cubic LaTiO3 (Pm-3m): theory against experiment

Lattice constant a. Calculations give 3.955 Å with DFT-PBE, 3.907 Å with DFT-PBEsol and 3.936 Å with DFT-r2SCAN. Experiment gives 3.92 Å (diffraction).

Volume. Calculations give 12.07 Å³/atom with r²SCAN+rVV10, 12.19 Å³/atom with DFT-r2SCAN, 12.4 Å³/atom with MACE-MPA-0 (machine-learned potential), 12.29 Å³/atom with optB88-vdW, 12.37 Å³/atom with DFT-PBE, 12.14 Å³/atom with PET-MAD-S 1.6 (machine-learned potential), 12.02 Å³/atom with WC, 11.67 Å³/atom with LDA+U, 11.93 Å³/atom with DFT-PBEsol, 12.4 Å³/atom with SevenNet-0 (machine-learned potential), 11.68 Å³/atom with DFT (LDA), 12.4 Å³/atom with SevenNet-l3i5 (machine-learned potential), 12.59 Å³/atom with revPBE and 12.41 Å³/atom with PET-OMat-S (machine-learned potential). In the lab it is 12.05 Å³/atom (diffraction).